Computed values

We ran DFT (r2SCAN) on Sc6O5N in C2/m and found that its K0 is 191 GPa.
When CdAu2SnS4 in Pmma is calculated with DFT (r2SCAN), the K0 is 64 GPa.
When LiSb2S4 in Fd-3m is calculated with r2SCAN+rVV10, the K0 is 44 GPa.
When PbZrS3 in Pnma is calculated with r2SCAN+rVV10, the K0 is 82 GPa.
When Ru2GaGe in Fm-3m is calculated with r2SCAN+rVV10, the K0 is 239 GPa.
We ran r2SCAN+U on BaCu2O4 in Pnma and found that its K0 is 59 GPa.
When vanadium mononitride in I4/mmm is calculated with DFT (r2SCAN), the K0 is 267 GPa. As measured, VN (Fm-3m) has a bulk modulus of 267.7 GPa (film, from elastic constants measured by line-focus acoustic microscopy).
We ran r2SCAN+rVV10 on CdInPS in R3m and found that its K0 is 66 GPa.
When ordered CdSe0.5S0.5 in P-4m2 is calculated with DFT (r2SCAN), the K0 is 56 GPa.
When DyIr3Be2 in P6/mmm is calculated with DFT (r2SCAN), the K0 is 197 GPa.
We ran DFT (r2SCAN) on HgZnI4 in I-4 and found that its K0 is 8 GPa.
When Zn9Ga4Te11 in Pm is calculated with r2SCAN+rVV10, the K0 is 50 GPa.
We ran r2SCAN+rVV10 on OsTeSe in P213 and found that its K0 is 157 GPa.
We ran DFT-PBEsol on CuNb3O8 in P-1 and found that its K0 is 166 GPa.
We ran r2SCAN+U on Tm2Mo2O7 in I41/a and found that its K0 is 203 GPa.
We ran r2SCAN+rVV10 on LaInSe2 in Fd-3m and found that its K0 is 42 GPa.
When Nb6V3O11 in Cm is calculated with r2SCAN+U, the K0 is 194 GPa.
We ran DFT (r2SCAN) on LiCu3Ge2O6 in R-3c and found that its K0 is 152 GPa.
We ran r2SCAN+D4 on HfSiTe in P4/nmm and found that its K0 is 49 GPa.
When Bi2In3O8 in C2/m is calculated with DFT (r2SCAN), the K0 is 123 GPa.
When Sc4ZrC2N3 in R-3m is calculated with DFT (r2SCAN), the K0 is 203 GPa.
We ran DFT (r2SCAN) on gallium orthovanadate in P-1 and found that its K0 is 166 GPa.
When CuGaAlF7 in Cc is calculated with r2SCAN+D4, the K0 is 33 GPa.
We ran r2SCAN+D4 on orthorhombic germanium(II) sulfide and found that its K0 is 26 GPa. As measured, GeS (Pnma) has a bulk modulus of 40.7 GPa (alpha-SnS type).
We ran DFT (r2SCAN) on MgAl3Si6 in Pmma and found that its K0 is 85 GPa.
When KNaSi2O5 in P21/c is calculated with r2SCAN+rVV10, the K0 is 51 GPa.
When Fe2BiO in I41/amd is calculated with DFT (r2SCAN), the K0 is 85 GPa.
When gadolinium orthoaluminate perovskite in Pnma is calculated with DFT (r2SCAN), the K0 is 203 GPa. Measurements on GdAlO3 (Pnma) find a bulk modulus of 203 GPa.
We ran DFT (r2SCAN) on Na3PrN in P4/nmm and found that its K0 is 20 GPa.
When GeSi2O6 in P212121 is calculated with DFT (r2SCAN), the K0 is 17 GPa.
We ran DFT (r2SCAN) on ZnAlON in Pna21 and found that its K0 is 166 GPa.
We ran r2SCAN+rVV10 on NaW2SbO8 in P1 and found that its K0 is 46 GPa.